Calculated properties

Formula  Space group  System  Functional  Remark  Maximum zone-center phonon frequency (no LO-TO splitting) [cm^-1]  experiment
Sr2LaTaO6  R-3  -  B3LYP  without LO-TO splitting  766  -
Ga3AlAsSb3  P3m1  -  r²SCAN  without LO-TO splitting  330  -
CoSi2  I4/mcm  at 4.5 GPa  GGA-PBEsol  without LO-TO splitting  454  -
chalcopyrite CuInSe2  I-42d  -  r²SCAN  without LO-TO splitting  211  highest zone-centre phonon 212 cm⁻¹ (unpolarised far-infrared reflectivity)